crystal & symmetry & system & theory & remark & result & observed \\
\hline
chalcopyrite MgSiN2 & I-42d & (110) surface & DFT (r2SCAN) & - & surface energy 2.26 J/m2 & - \\
Cu$_{2}$GaGe & P3m1, #156 & non-spin-polarized & DFT (r2SCAN) & - & density 7.14 g/cm³; cohesive energy 3.65 eV/atom; states at Fermi level 0.208 per eV per atom & - \\
LiMn$_{2}$Pt$_{2}$Ga & Pmmm, #47 & - & DFT (r2SCAN) & - & bulk modulus 122 GPa & - \\
rutile IrO$_{2}$ & - & - & r²SCAN+rVV10 & - & volume 10.5 Å³/atom & volume = 10.68 Å³/atom (diffraction) \\
GdV & P-3m1, #164 & - & DFT (r2SCAN) & the magnetic order is undecided & net magnetic moment 4.03 μB/atom & - \\
Mn(SH)Br & Pmn2$_{1}$, #31 & - & r²SCAN+rVV10 & - & calculated band gap 2.26 eV & - \\
MgMo2Se7 & P1 & - & r²SCAN+rVV10 & - & calculated band gap 1.02 eV & - \\
Sn$_{3}$BN$_{5}$ & Pbam, #55 & - & DFT (r2SCAN) & - & formation energy -0.14 eV/atom & - \\
MgThN$_{2}$ & R-3m, #166 & - & DFT (r2SCAN) & - & net magnetic moment 0.00 μB/atom & - \\
Ca$_{3}$RuCu$_{2}$ & Cmcm, #63 & - & PET-MAD, harmonic, on a structure that the potential relaxed and DFT didn't & - & lowest optical phonon at Γ (negative if imaginary) by a learned potential 64 cm⁻¹; highest phonon at Γ without the LO shift by a learned potential 285 cm⁻¹; lowest phonon among the waves that double the cell (negative if imaginary) by a learned potential 37 cm⁻¹; most imaginary phonon (negative, or 0 if there is none) by a learned potential 0 cm⁻¹; top of the phonon spectrum by a learned potential 286 cm⁻¹; mean phonon frequency by a learned potential 143 cm⁻¹ & - \\
BiRhRuO$_{6}$ & P312, #149 & - & DFT (r2SCAN) & - & net magnetic moment 0.22 μB/atom & - \\
ordered Ba$_{0.8}$Sr$_{0.2}$O & I4/m, #87 & - & DFT (r2SCAN) & - & formation energy -2.79 eV/atom & - \\